DFT results

SrMg2Ag4 [I4/mmm, tetragonal] | DFT-PBEsol | modulus of rigidity (G) 23 GPa | elastic modulus (E) 62 GPa
SmRhBi [Pnma, orthorhombic] | r2SCAN+rVV10 | K_0 108 GPa
Ca2VPt7P3(114) [I-4m2, tetragonal] | DFT-r2SCAN | surface energy σ 1.32 J/m^2
Fe2Co3Ge [P-3m1, trigonal] | DFT-r2SCAN | mean energy for a set of vacant lattice sites 1.15 eV
Sb2Se2S(100) [Pnma, orthorhombic] | r2SCAN+rVV10 | semilocal electron affinity χ = E_vac − E_C 4.30 eV | E_vac − E_VBM (semilocal DFT) 5.36 eV
Be8HgCd7Ge16P32(110) [I-4, tetragonal] | DFT-r2SCAN | surface energy σ 0.84 J/m^2
ScAl2 [Cmmm, orthorhombic] | DFT-r2SCAN | ρ_calc 3.04 g cm⁻³ | energy above the convex hull of competing phases 72 meV per atom | cohesion energy 4.20 eV atom⁻¹ | electronic DOS g(E_F) 0.46 per eV per atom [experiment: ScAl2 (Fd-3m): density = 3.017 g/cm³ (X-ray density)]
BaIn2 [Imma, orthorhombic] | r2SCAN+rVV10 | modulus of rigidity (G) 26 GPa | elastic modulus (E) 64 GPa
Pb3TiO6 [Cmc21, orthorhombic] | G0W0 with spin-orbit coupling | calculated band gap 2.20 eV
LiPtIn4 [I4/mcm] | r2SCAN+rVV10 | atomic volume 20.8 Å³ per atom
TiCdAl2 [P4/mmm, tetragonal] | DFT-r2SCAN | net magnetic moment μ 0.00 Bohr magnetons per atom
ZrFe2Si2 [I4/mmm], (116) surface, no spin | DFT-r2SCAN | surface energy σ 2.25 J/m^2
Ni6GeSi [P4/mmm] | DFT-r2SCAN | atomic volume 10.7 Å³ per atom
GeBrF [Pnma, orthorhombic] | r2SCAN+rVV10 | modulus of rigidity (G) 12 GPa | elastic modulus (E) 28 GPa
Sc2Ti2O7(111) [C2/m, monoclinic] | the study of adsorption in HSE06+D4 (starting from r2SCAN's structures) | ΔE_ads(OH) at the HSE06-D4 level 1.531 eV
rhombohedral tricalcium silicate [R3m, rhombohedral] | DFT-r2SCAN | atomic volume 13.6 Å³ per atom [experiment: volume = 13.10 Å³/atom (diffraction)]
MnPd7As2(118) [I4/mmm, tetragonal] | DFT-r2SCAN | surface energy σ 1.18 J/m^2
Ba3PdAs2 [Pnma] | DFT-r2SCAN | modulus of rigidity (G) 19 GPa | elastic modulus (E) 48 GPa
alpha-magnesium orthosilicate, Na_{Mg} center | the study of a defect (r2SCAN, against HSE06's band edges, with one trapped carrier's self-interaction removed) | defect formation energy (DFE) with E_F at the center of the band gap, under defect-favoring growth conditions 0.16 eV
Bi3O2S3 [I4/mmm], neutral Bi vacancy, Bi-rich | r2SCAN+rVV10 | E_form 1.93 eV
Fe7Ti5O18 [P1, triclinic] | DFT-r2SCAN | K_0 195 GPa
Cd2ZnS3 [Imm2, orthorhombic] | G₀W₀@r2SCAN (with r2SCAN's spin-orbit coupling added) | calculated minimum direct band gap (G0W0+SOC) 2.61 eV | calculated energy of the minimum direct gap above E_g in G₀W₀ with SO coupling 0.00 eV
Hf3N [R-3c, rhombohedral] | DFT-r2SCAN | atomic volume 17.3 Å³ per atom
Ag16BiGa7Al8S32 [I-4, tetragonal] | r2SCANh | calculated band gap 2.26 eV